First-principles data

monoclinic gold monosulfide (AuS) (C2/m, #12) by r²SCAN+rVV10 → enthalpy of formation -0.1 eV atom⁻¹
rhombohedral ThNH (R-3m, #166) by HSE06 → computed smallest valence-to-conduction band separation at the same k-point 2.80 eV
Ca2NdMg4Ge4 (Imm2) by r²SCAN (remark: 4f levels left out) → computed bandgap 0.0 eV
FeSi-type PtGa, compare: structure by LDA → volume in the local-density approximation 14.39 Å³ per atom, LDA formation energy -0.665 eV atom⁻¹; vs measured: formation enthalpy -114.6 kJ/mol, or -0.5939 eV/atom (298 K, direct synthesis calorimetry)
trigonal Pd<sub>9</sub>B (P-31m, #162) by r²SCAN → enthalpy of formation -0.1 eV atom⁻¹
orthorhombic aluminum monoxycarbide (Al<sub>2</sub>CO) (Pmc2<sub>1</sub>, #26), (110) slab by HSE06, with the vacuum from r²SCAN → ionisation energy calculated with HSE06 6.32 eV, depth of the HSE06 conduction band minimum below the vacuum level 2.75 eV
hexagonal Cu<sub>2</sub>Al (P-62m, #189) by r²SCAN → atomic volume 12 Å³ per atom
Fe<sub>2</sub>AlB<sub>2</sub> MAB phase, (111) slab by r²SCAN (remark: on (111), nearest to Fe) → r2SCAN H<sub>2</sub>* dissociation barrier 0.08 eV, TS energy for H<sub>2</sub> bond scission calculated with the r2SCAN meta-GGA -0.43 eV
rhombohedral Ba<sub>2</sub>SrPd<sub>2</sub> (R-3m, #166), (0001) slab by r²SCAN → workfunction 2.3 eV
monoclinic NaBa<sub>2</sub>VO<sub>5</sub> (P2<sub>1</sub>/m, #11) by r²SCANh → enthalpy of formation -2.8 eV atom⁻¹
Zr3Ga9H (Cm) by r²SCAN → computed bandgap 0.0 eV
Pd epilayer grown at 0.2 monolayers/s on a (100)-oriented Pd substrate at 425 K by PBE hop and exchange barriers with kinetic Monte Carlo → share of atoms swapped into the seed layer 0.0 %
rhombohedral Li<sub>2</sub>SrIr (R-3m, #166) by r²SCAN → atomic volume 20 Å³ per atom
YNiSb (F-43m) by r²SCAN+rVV10 → net magnetic moment μ 0.0 μ_B/atom
rhombohedral GaZrS<sub>2</sub> (R-3m, #166) by r²SCAN+rVV10 → computed bandgap 0.0 eV
Pd(111)-supported Ag<sub>3</sub>Pd overlayer (applied strain −1%, 170 °C, 2 Pa) by RPBE → minimum site-exchange energy with the second layer 0.15 eV, O + H reaction barrier 0.71 eV